{"formula": "AlAg6Mg", "sg": "P4/mmm, No. 123", "case": "Mg_Al^{0}, calculated in a cell of 32 atoms", "xc": "HSEsol", "density of states within about 0.4 eV of the Fermi energy [states/eV per atom]": 0.244}
{"formula": "ZnPd6La2(0001) surface", "sg": "P-3m1, No. 164", "case": "film thickness 11.7 Å", "xc": "r²SCAN", "γ_surf [J/m^2]": 1.0}
{"formula": "half-Heusler PtTiGe", "sg": "F-43m, No. 216", "case": "Ta_Ge, sublattice concentration 1/8", "xc": "mTASK", "calculated largest energy gap near the Fermi level [eV]": 0.641, "calculated energy of the lowest unoccupied state relative to the highest occupied state [eV]": 0.000}
{"formula": "Pt3Te8", "sg": "R-3, No. 148", "xc": "OFR2", "remark": "doubtful: it includes the strain energy of another functional's geometry", "ΔHf [eV per atom]": -0.3}
{"formula": "AlB2-type NbB2", "case": "Cu_Nb, sublattice concentration 1/8", "xc": "r²SCAN", "lattice parameter along the a axis [Å]": 3.093, "length of lattice vector c [Å]": 3.339, "avg. dopant–NN distance (12 neighbors) [Å]": 2.463, "ΔV_atom/V_atom [%]": -0.208}
{"formula": "ReMoNb2S8", "sg": "Imm2, No. 44", "xc": "r2SCAN+D3(BJ)", "density of states within about 0.4 eV of the Fermi energy [states/eV per atom]": 0.479}
{"formula": "NiRh4Sr2Sb3", "sg": "P-4m2, No. 115", "case": "Vac_Sb^{0} (4-fold site), calculated in a cell of 30 atoms", "xc": "r²SCAN", "density of states within about 0.4 eV of the Fermi energy [states/eV per atom]": 0.702, "spin polarization near EF [%]": -19.36, "M_tot per cell [μ_B]": 3.993, "maximum local spin moment [μ_B]": 0.906}
{"formula": "hcp Ni", "xc": "PBEsol", "density of states within about 0.4 eV of the Fermi energy [states/eV per atom]": 1.679, "spin polarization near EF [%]": -66.44, "maximum local spin moment [μ_B]": 0.590, "expt.": "Ni (Fm-3m): ordered moment = 0.62 μB (for Ni, neutron scattering)"}
{"formula": "Zn2Cd2S3Te", "sg": "R3m, No. 160", "xc": "r2SCAN+SOC", "remark": "doubtful: it includes the strain energy of another functional's geometry", "ΔHf [eV per atom]": -0.7}
{"formula": "ThSe2Cl2", "sg": "C2/m, No. 12", "case": "S_Cl, sublattice concentration 1/12", "xc": "HSE06+D3(BJ)", "calculated largest energy gap near the Fermi level [eV]": 1.098, "calculated energy of the lowest unoccupied state relative to the highest occupied state [eV]": 0.479, "M_tot per cell [μ_B]": 1, "maximum local spin moment [μ_B]": 0.129}
{"formula": "In2Sb4Se4Te5", "case": "Ti_Sb (site 2 of 4) in a sheet, sublattice concentration 1/8", "xc": "r²SCAN", "remark": "doubtful", "work function φ [eV]": 4.5}
{"formula": "ZrBrCl", "case": "Cl_Br^{0} in a sheet, calculated in a cell of 36 atoms", "xc": "HSE06", "remark": "doubtful", "conduction band minimum below the vacuum level [eV]": 2.8}
{"formula": "HgGeSe", "sg": "Pmn2_1, No. 31", "xc": "PET-OMat-S (machine-learned potential)", "remark": "doubtful: it relaxed to a cell whose proportions differ from the given one's by over 8%", "ΔHf [eV per atom]": -0.1}
{"formula": "Nb8RuAl3C4", "sg": "Imm2", "case": "neutral Nb vacancy (site 2 of 4), 32-atom cell, from the pure elements", "xc": "PBEsol", "formation enthalpy [eV]": 3.9}
{"formula": "Fe2YbGe2(100) surface", "sg": "I4/mmm, No. 139", "case": "film thickness 3.9 Å", "xc": "PBEsol", "γ_surf [J/m^2]": 1.6}
{"formula": "VBiO3", "sg": "Pnma", "case": "(100) surface, 11.2 Å film", "xc": "HSE06", "remark": "doubtful: this k-mesh is coarse for a metal", "ionization potential (IP) [eV]": 4.9}
{"formula": "Nb6Mo5Al", "sg": "Immm", "case": "(001) surface, 6.8 Å film", "xc": "r2SCAN+SOC", "work function φ [eV]": 4.9}
{"formula": "EuHBr(100) surface", "sg": "P4/nmm, No. 129", "case": "film thickness 4.1 Å", "xc": "PBEsol", "γ_surf [J/m^2]": 0.4}
{"formula": "Sc5Se4S", "sg": "Immm, No. 71", "case": "Vac_Sc^{0} (site 3 of 3), 30-atom supercell, referenced to the pure elements", "xc": "HSE06", "remark": "doubtful: it includes the strain energy of another functional's geometry", "formation enthalpy [eV]": 0.3}
{"formula": "SrGeF", "case": "thin film exposing the (11-20) face, ca. 8 Å thick, in the ordered crystal's own setting, outermost Ge sites occupied by Sn", "xc": "HSEsol", "conduction band minimum below the vacuum level [eV]": 3.2}
{"formula": "Ca2Ni", "sg": "Cmcm", "xc": "PBEsol", "lattice parameter along the a axis [Å]": 4.143, "lattice constant b [Å]": 19.71, "length of lattice vector c [Å]": 3.973, "crystallographic density Dx [g/cm3]": 2.842, "avg. NN distance rNN [Å]": 2.751, "min. internuclear distance [Å]": 2.319}
{"formula": "triclinic WCuO4", "case": "In_Cu, sublattice concentration 1/4", "xc": "r²SCAN", "remark": "not the ground state", "M_tot per cell [μ_B]": 2, "maximum local spin moment [μ_B]": 0.547}
{"formula": "Ga8Cu3Ge4", "sg": "C2, No. 5", "xc": "PBEsol", "mean atomic volume [Å³ per atom]": 17}
{"formula": "Nb3WMo2", "sg": "Cmmm", "xc": "BEEF-vdW", "density of states within about 0.4 eV of the Fermi energy [states/eV per atom]": 0.719}
{"formula": "HfZrPd4In2", "sg": "P-6m2", "xc": "PET-MAD-S 1.6 (machine-learned potential)", "ΔHf [eV per atom]": -0.7}
{"formula": "Al3In4AsSb6", "sg": "Cm, No. 8", "case": "As_i^{0}, calculated in a cell of 42 atoms", "xc": "PBEsol", "largest displacement of a host atom [Å]": 1.282}
{"formula": "Ag2Mg4Ca(001) surface", "sg": "P4_2/mnm, No. 136", "case": "film thickness 6.8 Å", "xc": "r²SCAN", "work function φ [eV]": 3.5}
{"formula": "ZrInSeS", "sg": "R3m", "case": "W substituting for Zr, 1 in 7", "xc": "r2SCAN-L", "remark": "doubtful: the cells may differ in a second way, such as a distortion that only some of them made, so their differences needn't come from the stated change", "density of states within about 0.4 eV of the Fermi energy [states/eV per atom]": 0.403}
{"formula": "bcc Ta", "xc": "r²SCAN", "mean atomic volume [Å³ per atom]": 18, "expt.": "volume = 18.01 Å³/atom (diffraction)"}
{"formula": "Zr3NiSi3", "sg": "C2/m", "case": "Ge substituting for Si (next to 1 Ni, 1 Si and 7 Zr), 16.7% Ge", "xc": "PBEsol", "density of states within about 0.4 eV of the Fermi energy [states/eV per atom]": 0.498}
{"formula": "Na2FrAsS4(100) surface", "sg": "I-42m, No. 121", "case": "film thickness 7.2 Å", "xc": "HSE06", "avg. NN distance rNN [Å]": 2.461, "slab thickness between the outermost nuclei [Å]": 6.215, "min. internuclear distance [Å]": 2.139}
{"formula": "In5PtZr", "sg": "P4/mmm, No. 123", "case": "Pb_In (11-fold site), sublattice concentration 1/20", "xc": "vdW-DF-cx", "remark": "doubtful: it includes the strain energy of another functional's geometry", "substitution energy E_sub [eV]": 0.8}